Q: What does r2SCAN give for LaSc₂N₃ [C2/m, monoclinic]?
A: The calculated density is 5.55 g/cc, the decomposition energy ΔE_d (compound minus competing phases) is 82 meV/atom and the cohesive energy per atom is 6.27 eV per atom.

Q: What does r2SCAN give for Fe₃Ni₁₃ [P-6m2, hexagonal]?
A: The largest local moment is 3.15 μ_B, the magnetization is 1.24 T, the magnitude of the spin polarization at the Fermi level is 64 % and the energy by which FM order is favored over the best competing order is 35 meV per magnetic atom.

Task: estimate the DD-r²SCANH with spin-orbit coupling result for K₂Hg₂O₂(O₂) [Cmmm, orthorhombic].
Answer: computed bandgap energy 2.16 eV

Q: What does r²SCAN+U give for TiWO₄ [P2/m, monoclinic]?
A: The largest local moment is 0.86 μ_B, the magnetization is 0.00 T and the energy by which FM order is favored over the best competing order is -90 meV per magnetic atom.

Q: What does r2SCAN give for CuIn₂WO₄ [P4/nmm, tetragonal]?
A: The cell volume per atom is 18.3 Å³ per atom.

Task: estimate the HSE06 result for titanium(IV) oxide [P4₂/nmc, tetragonal].
Answer: computed smallest direct band-gap energy E_g,dir 4.73 eV
When TiO2 (anatase, I41/amd) is measured, the smallest direct gap is 3.98 eV (experiment quoted from earlier work).

Q: What does r2SCAN give for CrHf₃₁N₁₆ [Pm, monoclinic]?
A: The net magnetization is 0.00 μB/atom.

Q: What does r²SCAN+U give for Li₂MnGeO₄ [Pmn2₁, orthorhombic]?
A: The shear modulus μ is 41 GPa and the E is 106 GPa.